Experimentally, BC2N (phase not stated) has a band gap of 2.0 eV. According to TPSS, BC2N (P2221) has a calculated largest eigenvalue gap in the neighborhood of the Fermi level of 2.165 eV and a calculated gap between the highest occupied and lowest unoccupied levels of 2.165 eV.
According to WC, the (110) face of fcc aluminum (8.5 Å slab) has a density of states within about 0.2 eV of the Fermi energy of 0.531 states/eV per atom.
At the DFT-PBE level, Pb substituting for Al (next to 8 Al and 4 Ta) in TiTaAl6 (P4/mmm) (1 in 24) shows a ΔE_sub of 2.45 eV.
At the DFT-PBE level, the (010) surface of NbW (Cmmm) (4.6 Å film) shows a density of states within about 0.2 eV of the Fermi energy of 1.247 states/eV per atom.
According to DFT-PBE, the (11-20) face of NbMoN2 (P63/mmc) (5.8 Å slab) has a WF of 3.73 eV.
According to rev-vdW-DF2, a neutral W vacancy (site 3 of 4) in W4S7Te (P3m1) (36-atom cell, μi = μi(pure element)) (remark: doubtful: it includes the strain energy of another functional's geometry) has an E_f of 6.09 eV.
According to DFT (r2SCAN), the (11-20) face of GaAlNP (P3m1) (7.0 Å slab) has an IP of 5.46 eV.
At the DFT (LDA) level, a neutral Ge vacancy in B20 cobalt monogermanide (32-atom supercell) (remark: doubtful: the moment doesn't fit the electron count, so bands are partly filled on this k-mesh) shows a net magnetic moment of the simulation cell (spin only) of 2.671 μ_B and a maximum atom-resolved spin moment of 0.293 μ_B.
According to DFT-PBEsol, BaRu2P2 (I4/mmm) has a density of states within about 0.4 eV of the Fermi energy of 0.340 states/eV per atom.
According to DFT-PBE, the (101) face of cadmium indium selenide (CdIn2Se4) (I-42m) (5.3 Å slab) has an average nearest-neighbour interatomic distance of 2.531 angstrom, a film thickness t from the outermost nuclear positions of 4.283 angstrom and a minimum interatomic distance of 2.474 angstrom.
According to DFT-PBE, Sn2CSi5 (Cm) has an atomic volume of 21.1 Å³ per atom.
According to DFT (r2SCAN), a neutral P vacancy (site 2 of 4) in GaAl3P4 (P1) (32-atom cell, from the pure elements) has an E_f of 4.53 eV.
When bulk HfSiO4 (amorphous) is measured, the band gap is 6.0 eV. At the HSE06@PBE level, the (100) face of hafnium orthosilicate (HfSiO4) (Pmn21) (6.0 Å slab) shows a calculated electronic band gap of 5.82 eV.
At the DFT (r2SCAN) level, the (0001) face of ThCd3 (P63/mmc) (4.9 Å slab) shows an average nearest-neighbour interatomic distance of 3.065 angstrom, a film thickness t from the outermost nuclear positions of 2.985 angstrom and a minimum interatomic distance of 3.028 angstrom.
As measured, MoTe2 (1T' (monoclinic), P21/m) has a work function of 4.5 eV (film, UPS). According to PBE+D2, a sheet of MoTe2 (P21/m) (1 layer) has a WF of 4.41 eV.
At the PET-OMat-S+D3(BJ) (machine-learned potential) level, Ga4In4As3PSb4 (P3m1) shows a heat of formation of -0.13 eV per atom.
At the r2SCAN+D3(BJ) level, a 2D form of SnSTe (P3m1) (2 layers thick) shows a density of states within about 0.2 eV of the Fermi energy of 0.250 states/eV per atom.
According to revPBE, Ag incorporated on the Ca sublattice (4-fold site) in orthorhombic dicalcium stannide (site fraction 1/16) has a calculated gap between the highest occupied and lowest unoccupied levels of 0.000 eV.
According to rSCAN, the (010) surface of CaZn3O4 (Amm2) (11.8 Å film) (remark: doubtful: the cells may differ in a second way, such as a distortion that only some of them made, so their differences needn't come from the stated change) has a calculated electronic band gap of 1.70 eV.
At the DFT-PBE level, Ni incorporated on the Cu sublattice (next to 8 Al and 6 Cu) in RuIrCu6Al8 (Cmmm) (doped with 8.33% nickel) shows a density of states within about 0.4 eV of the Fermi energy of 0.247 states/eV per atom.
According to r2SCAN+D3(BJ), AuAg9In2 (P4/mmm) has a density of states within about 0.4 eV of the Fermi energy of 0.283 states/eV per atom.
At the PET-OMAD-S (machine-learned potential) level, In2NP (P3m1) shows an atomic volume of 20.2 Å³ per atom.
According to PET-MAD-S 1.6 (machine-learned potential), In4BiP3 (I4mm) has a heat of formation of 0.07 eV per atom.
According to DFT (LDA), a neutral B vacancy in orthorhombic OsB2 (Pmmn) (24-atom cell) has a density of states within about 0.4 eV of the Fermi energy of 0.189 states/eV per atom.
At the DFT-PBEsol level, Sn incorporated on the In sublattice (site 2 of 6) in In6N5P (P3m1) (site fraction 1/24) (remark: doubtful) shows a ΔE_sub of 0.38 eV.
According to SevenNet-l3i5 (machine-learned potential), Sn incorporated on the Sb sublattice in a sheet of GeBiSbSe4 (site fraction 1/4) has a ΔE_sub of -0.44 eV.
At the DFT-PBEsol level, AgCuAl2 (P-6m2) shows a density of states within about 0.4 eV of the Fermi energy of 0.256 states/eV per atom.
According to DFT-PBE, the (001) face of Ta2VC3 (Immm) (9.2 Å slab) (remark: doubtful: it includes the strain energy of another functional's geometry) has an E_surf of 3.39 J/m^2.
At the DFT-PBE level, P substituting for N (site 2 of 6) in InGaN2 (P3m1) (1 in 18) shows a calculated gap between the highest occupied and lowest unoccupied levels of 0.000 eV.
As measured, GeSe (orthorhombic layered, Pnma) has an ionisation energy of 5.48 eV (XPS). At the hybrid DFT (HSE06) level, a sheet of alpha-GeSe (Pnma) (1 layer) shows an IP of 4.75 eV.
According to DFT (r2SCAN), the (10-11) face of Sn4As3 (R-3m) (7.0 Å slab) has a WF of 4.44 eV.
At the DFT-PBE level, a neutral Zn vacancy (site 2 of 2) in MnZnO2 (P1) (32-atom cell, μi = μi(pure element)) shows an E_f of 1.91 eV.